Calculated properties

When Zn16Ge15BiSb31Te [P1] is calculated with HSEsol, the E_f is 0.0 eV atom⁻¹.

We ran r²SCAN on perovskite SrIrO3 and found that its magnetic moment per atom is 0.2 μB/atom.

When LaSbO3 [Pnma] is calculated with PBE0, the calculated minimum direct band gap is 4.50 eV, the calculated band gap with SOC is 4.08 eV, the mass per unit volume is 6.08 g/cm3 and the formation energy with respect to competing phases is 123 meV atom⁻¹.

When BeGeAs2 [I-42d] is calculated with r²SCAN, the E_f is -0.2 eV atom⁻¹.

When a neutral silicon vacancy (Vac_Si) in MgV2Si4O10(OH)F [P-1] is calculated with r2SCAN+U, the net magnetic moment of the vacancy supercell relative to the pristine supercell is 2 Bohr magnetons.

We ran r2SCAN+rVV10 on Pt7AuSb16 [P-1] and found that its average energy of a set of vacancies is 1.95 eV.

When CrNiPt2 [P4/mmm] is calculated with r²SCAN, the magnetic moment per atom is 1.0 μB/atom.

When Ta4SbSe2 [I4/mmm] is calculated with r2SCAN+D4 (remark: the magnetic order is undecided), the site magnetic moment (max.) is 0.22 Bohr magnetons, the magnetisation μ0M is 0.00 T, the magnitude of the spin polarisation P at the Fermi energy is 0.00 % and the energy gain of the FM state over the most stable alternative spin configuration is -1 meV per magnetic atom.

We ran GW (G₀W₀@HSE06) on TaO2F [Imma] (start: HSE06) and found that its calculated VBM–CBM gap is 5.5 eV. As measured, TaO2F (Pm-3m) has an optical gap of 4.1 eV (powder, diffuse reflectance).

When Ba3Pd2(0001) surface [P63/mmc] is calculated with r²SCAN, the surface energy γ is 0.2 J/m^2.

When CdSe2 [Pnnm] is calculated with HSE, the calculated minimum direct band gap is 1.26 eV and the calculated band gap with SOC is 0.83 eV.

When Na2Fe2Co5Ni3P6 [P-4m2] is calculated with r²SCAN, the calculated VBM–CBM gap is 0.0 eV.

When InSi18As6 [C2/m] is calculated with r²SCAN, the bulk modulus K is 39 GPa.

We ran r2SCAN+rVV10 on Ba2RuGe3(11-20) surface [P-62m] (remark: perhaps lowered by a distortion) and found that its surface energy γ is 0.9 J/m^2.

When Pr2Ru3Ge5(110) surface [P4/mnc] is calculated with GGA-PBEsol, the surface energy γ is 1.6 J/m^2.

We ran r2SCAN+U on V3(PO4)2 [P21/c] and found that its modulus of rigidity (G) is 53 GPa and its E is 134 GPa.

We ran r²SCAN on Sr6BeTh6F30 [R-3] and found that its electronic contribution to the dielectric constant from r2SCAN is 3.30.

When Y16PdGa15O48 [P-1] is calculated with r2SCANh, the average volume per atom is 11 A^3/atom.

When RbCa2Mo2ReO12 [C2/c] is calculated with r²SCAN, the particle elongation (Gibbs–Wulff construction) is 1.04, the flatness of the Wulff polyhedron is 1.1, the percentage of total facet area from the dominant form in the equilibrium morphology is 36 %, the area-weighted mean surface energy from the Wulff construction is 0.33 J/m^2, the formation energy of a 5 nm nanoparticle is -2.394 eV atom⁻¹ and the equilibrium crystal shape (ECS) sphericity Ψ is 0.92.

When RbIn31(110) surface [I4/mmm] is calculated with GGA-PBEsol, the surface energy γ is 0.4 J/m^2.

When Sr3AlO4F [I4/mcm] is calculated with r2SCAN+rVV10, the average volume per atom is 14 A^3/atom.

We ran r²SCAN on La4Gd12Al16O47 [Pm] and found that its E_f is -3.5 eV atom⁻¹.

When TaCo2Ir [I4/mmm] is calculated with r²SCAN, the magnetic moment per atom is 0.2 μB/atom.

When MgNi3B2(11-20) surface [P6222] (no spin) is calculated with r²SCAN, the work function Φ is 4.4 eV.

When LaSb3S6(001) surface [P21/m] is calculated with r²SCAN (remark: on (001), next to S and Sb), the Ea(H2(g) dissociative adsorption, r2SCAN) is 1.46 eV and the ETS for H2 dissociation in r2SCAN is 1.46 eV.

We ran r²SCAN on NaBC [P63/mmc] and found that its E_f is -0.1 eV atom⁻¹.

When tetragonal AgO is calculated with r²SCAN, the average volume per atom is 13 A^3/atom. Experimentally, it has a volume of 13.31 Å³/atom (diffraction).

We ran r²SCAN on MnGaO3 [Ibca] and found that its magnetic moment per atom is 0.0 μB/atom.

When Sc5RhPd3Cu [P4/nmm] is calculated with r²SCAN, the modulus of rigidity (G) is 42 GPa and the E is 111 GPa.

We ran GW (G₀W₀@r2SCAN) on Li2CdGeO4 [Pmn21] (start: r²SCAN) and found that its calculated VBM–CBM gap is 5.0 eV.

We ran r²SCAN on PtGe2 [Fm-3m] and found that its average volume per atom is 18 A^3/atom. Experiment gives PtGe2 (Pnnm) a volume of 17.39 Å³/atom (diffraction).

We ran r2SCAN+rVV10 on CuNbF8 [P21] and found that its E_f is -2.7 eV atom⁻¹.